Calculated properties

rutile SnO2 by BEEF-vdW => G (polycrystalline average) 84.0 GPa, polycrystalline Young's modulus E 216 GPa, ν_iso 0.283, elastic modulus C11 204 GPa, elastic modulus C12 135 GPa, elastic modulus C13 121 GPa; vs measured: shear modulus 101.7 GPa, Young's modulus 263 GPa (298 K), Poisson's ratio 0.291 (polycrystal, 293 K), C11 261.7 GPa (cassiterite (rutile structure), 298 K), C12 177.2 GPa (cassiterite (rutile structure), 298 K), C13 156 GPa (single crystal, ultrasonic pulse superposition)
orthorhombic SiP (Cmc21), on the r2SCAN+rVV10 structure by HISS => calculated E_gap 2.15 eV; vs measured: band gap 1.71 eV
W5B21 (P63/m) by r²SCANh (remark: perhaps far from converged in the k-mesh; in the model cell's axes, which needn't be the real crystal's) => elastic modulus C11 660 GPa, elastic modulus C12 109 GPa, elastic modulus C13 149 GPa, elastic modulus C33 576 GPa, elastic modulus C44 275 GPa, elastic modulus C66 276 GPa
Nb4AlC3 (P63/mmc) by PBE+D3 => a-axis lattice constant 3.120 angstrom, lattice constant c 24.059 angstrom; vs measured: a = 3.123, c = 24.109 Å (413 MAX phase)
fcc Ca (Fm-3m) by revTPSS => longitudinal wave velocity v_l 4.30 km s⁻¹, transverse sound velocity 2.37 km s⁻¹, Debye temp. 219 K; vs measured: longitudinal speed of sound 4180 m/s (α (Cu type, fcc)), transverse speed of sound 2.49 km/s, Debye temperature 239 K (calorimetric)
B2 RhHo by SCAN => E_f -1.01 eV per atom; vs measured: formation enthalpy -174 kJ/mol (298 K, high temperature calorimetry)
SrO2H2 (Pnma) by revPBE (remark: it relaxed far from the starting structure) => cell volume per atom 14.2 Å^3/atom
rutile IrO2 by rev-vdW-DF2 => Ir spin magnetic moment m_s 0.00 Bohr magnetons
beta-FeB (Pnma) by optB86b-vdW => cell volume per atom 7.9 Å^3/atom; vs measured: volume 8.23 Å³/atom (300 K, diffraction)
Na2IrO3 (C2/m) by rVV10 => E_f -1.39 eV per atom
1T-NiTe2 by vdW-DF3-opt2 => Ni spin magnetic moment m_s 0.00 Bohr magnetons
full-Heusler SnVFe2 by rev-vdW-DF2 => E_f -0.06 eV per atom
orthorhombic perovskite ScTbO3 by r²SCAN+D4 => a-axis lattice constant 5.714 angstrom, lattice constant b 7.892 angstrom, lattice constant c 5.422 angstrom; vs measured: a = 5.454, b = 5.723, c = 7.915 Å (orthorhombic perovskite, single crystal, Pbnm setting, on the paper's own axes)
zinc-blende BP (F-43m) by HSE06 => E_f -0.49 eV per atom; vs measured: formation enthalpy -29 kcal/mol (cubic, 295 K, from violet phosphorus)
Pb2O3 (P21/c), geometry: r2SCAN by r²SCANh => calculated E_gap 1.98 eV
AuSe (C2/m) by r²SCAN0 => calculated E_gap 1.40 eV; vs measured: band gap 0.7 eV (β, bulk)
AlGdO3 perovskite by LAK => a-axis lattice constant 5.340 angstrom, lattice constant b 7.492 angstrom, lattice constant c 5.279 angstrom; vs measured: a = 5.305, b = 7.449, c = 5.254 Å (295 K, diffraction, on the paper's own axes)
K2O2 (Cmce) by r²SCAN+D3 => cell volume per atom 18.4 Å^3/atom; vs measured: volume 19.10 Å³/atom (diffraction)
zinc-blende CdSe (F-43m) by rev-vdW-DF2 => a-axis lattice constant 6.145 angstrom; vs measured: a = 6.05 Å (cubic, 300 K)
c-BN by r²SCAN => atomisation energy per atom 6.77 eV per atom; vs measured: cohesive energy 6.5 eV per atom (cubic, corrected for zero-point energy)
InTe (Fm-3m) by rev-vdW-DF2 => cell volume per atom 30.4 Å^3/atom; vs measured: volume 29.22 Å³/atom (diffraction)
hcp Tm (P63/mmc) by PBE+D3 => cell volume per atom 29.1 Å^3/atom; vs measured: volume 30.27 Å³/atom (diffraction)
Sn2LiAs2 (R-3m) by optB88-vdW => longitudinal wave velocity v_l 3.32 km s⁻¹, transverse sound velocity 1.81 km s⁻¹, Debye temp. 201 K
ZnCs2Ge3S8 (P21/c) by HSEsol (remark: it relaxed far from the starting structure) => calculated E_gap 3.31 eV; vs measured: ZnCs2Ge3S8 (phase not stated): band gap 3.32 eV